GFN1-xTB (tight binding) run on zinc-blende AlAs finished: bulk modulus K = 67 GPa [expt.: bulk modulus 77 GPa (zincblende)]
PBEsol run on alpha-CsCl [Pm-3m] finished: bulk modulus K = 19 GPa [expt.: bulk modulus 18.2 GPa (295 K, average of room-temperature measurements in Landolt-Börnstein)]
PET-MAD-S 1.6 (machine-learned potential) run on Pt-Au-Sn compound PtAuSn8 [C222] finished: bulk modulus K = 54 GPa
SevenNet-l3i5 (machine-learned potential) run on TaW3GeSi7 [Cm] finished: bulk modulus K = 230 GPa